Calculated properties

crystal & symmetry & system & method & remark & highest Γ-point phonon frequency [1/cm] & measured \\
\hline
L12 Ni$_3$Mn & - & - & PET-OMat-S (machine-learned potential) & without LO-TO splitting & 287 & - \\
SnGe5N8 & F-43m & - & PET-MAD-S 1.6 (machine-learned potential) & without LO-TO splitting & 927 & - \\
hexagonal GaN & - & uniaxially strained by +2% along [0001] & DFT (PBEsol) & without LO-TO splitting & 657 & unstrained GaN (P63mc): highest zone-centre phonon = 692 cm⁻¹ (300 K, inelastic x-ray scattering) \\
IrNiSi & P63/mmc & - & PET-OMat-S (machine-learned potential) & without LO-TO splitting & 381 & - \\
ScGa4BN6 & P3m1 & - & MACE-MPA-0 (machine-learned potential) & without LO-TO splitting & 973 & - \\
Mn$_6$Zn$_2$CSe & No. 123 & - & MACE-MPA-0 (machine-learned potential) & without LO-TO splitting & 786 & - \\
AgO$_4$I & No. 121 & biaxial ε$_∥$ = +0.5%, (001) plane & PBE+D3(BJ) & without LO-TO splitting & 764 & - \\
TaWAs$_4$ & No. 65 & - & PET-OMAD-S (machine-learned potential) & without LO-TO splitting & 227 & - \\
MoNbCN & P4/mmm & - & PET-OMat-S (machine-learned potential) & without LO-TO splitting & 499 & - \\
h-TiAl$_2$ & - & biaxial ε$_∥$ = -3.6%, (001) plane & PET-OMAD-S (machine-learned potential) & without LO-TO splitting & 380 & - \\
ZrPtS4 & C2/m & - & PBE+D3(BJ) & without LO-TO splitting & 343 & - \\
L12 LaPb$_3$ & No. 221 & - & DFT (PBE) & without LO-TO splitting & 110 & - \\
InGa2As2Sb & I-4m2 & +2.4% shear strain between [110] and [001] & DFT (PBEsol) & without LO-TO splitting & 238 & - \\
B3AsSb2 & I-4m2 & - & MACE-MPA-0 (machine-learned potential) & without LO-TO splitting & 465 & - \\
ordered Hf$_{0.5}$Zr$_{0.5}$ & No. 187 & biaxial ε$_∥$ = -3%, (0001) plane & PET-OMAD-S (machine-learned potential) & without LO-TO splitting & 129 & - \\
gamma-P3N5 & Imm2 & +2.4% biaxial strain in the (001) plane & DFT (PBEsol) & without LO-TO splitting & 1142 & - \\